Simulation summary

Q: What does GFN1-xTB (tight binding) give for Al$_3$AsP$_2$ (P3m1)?
A: The elastic stiffness c44 is 29.72 GPa.

Q: What does PET-OMAD-S (machine-learned potential) give for AlC$_4$GeTa$_6$ (P$\bar{6}$m2)?
A: The elastic stiffness c44 is 158.5 GPa, the Hill-averaged Poisson ratio is 0.279, the v$_L$ (polycrystal) is 5.262 km/s, the shear sound speed (polycrystalline) is 2.912 km/s and the Debye characteristic temperature from elastic data is 410.9 K.

Q: What does MACE-MPA-0 (machine-learned potential) give for Cu2ZnHfO4 (P-3m1)?
A: The elastic stiffness c44 is 1.43 GPa.

Task: estimate the DFT (PBE) result for Ag$_3$Mg (Pm$\bar{3}$m) (on the lattice of MgPd3).
Answer: elastic stiffness c44 75.64 GPa, Hill-averaged Poisson ratio 0.360, v$_L$ (polycrystal) 4.841 km/s, shear sound speed (polycrystalline) 2.262 km/s and Debye characteristic temperature from elastic data 301.8 K

Q: What does GFN1-xTB (tight binding) give for AlGa$_4$N$_5$ (R3m)?
A: The elastic stiffness c44 is 47.88 GPa, the Hill-averaged Poisson ratio is 0.267, the hardness (Vickers, empirical estimate) is 8.125 GPa, the v$_L$ (polycrystal) is 5.894 km/s, the shear sound speed (polycrystalline) is 3.322 km/s and the Debye characteristic temperature from elastic data is 470.3 K.

Q: What does SevenNet-0 (machine-learned potential) give for CaCdS$_8$Zn$_6$ (P$\bar{4}$2m)?
A: The elastic stiffness c44 is 26.29 GPa, the Hill-averaged Poisson ratio is 0.350, the v$_L$ (polycrystal) is 4.918 km/s, the shear sound speed (polycrystalline) is 2.360 km/s and the Debye characteristic temperature from elastic data is 281.1 K.

Task: estimate the PET-OMat-S (machine-learned potential) result for Ge$_4$S$_2$Se$_3$Sn (R3m).
Answer: elastic stiffness c44 27.20 GPa, Hill-averaged Poisson ratio 0.259, v$_L$ (polycrystal) 3.480 km/s, shear sound speed (polycrystalline) 1.985 km/s and Debye characteristic temperature from elastic data 228.7 K

Q: What does SevenNet-0 (machine-learned potential) give for C$_2$ClSc$_3$ (P$\bar{3}$m1)?
A: The elastic stiffness c44 is 51.26 GPa, the Hill-averaged Poisson ratio is 0.262, the v$_L$ (polycrystal) is 7.435 km/s, the shear sound speed (polycrystalline) is 4.224 km/s and the Debye characteristic temperature from elastic data is 571.6 K.

Q: What does MACE-MPA-0 (machine-learned potential) give for LaScAl2O6 (P-3m1)?
A: The elastic stiffness c44 is 121.3 GPa.

Q: What does MACE-MPA-0 (machine-learned potential) give for NiCuAl2 (P4/mmm)?
A: The elastic stiffness c44 is 92.75 GPa.

Task: estimate the PBE+rVV10L result for Cu (copper).
Answer: elastic stiffness c44 83.70 GPa, Hill-averaged Poisson ratio 0.338, v$_L$ (polycrystal) 4.946 km/s, shear sound speed (polycrystalline) 2.445 km/s and Debye characteristic temperature from elastic data 358.8 K
Experiment gives Cu (Fm-3m) a C44 of 75.3 GPa, a Poisson's ratio of 0.35 (298 K), a longitudinal speed of sound of 5.01 km/s (298 K), a transverse speed of sound of 2260 m/s (mean value) and a Debye temperature of 330 K (single crystal, from elastic constants, from literature single-crystal elastic constants).

Q: What does MACE-MPA-0 (machine-learned potential) give for INNi$_3$Sn$_2$ (R3m)?
A: The elastic stiffness c44 is 25.79 GPa.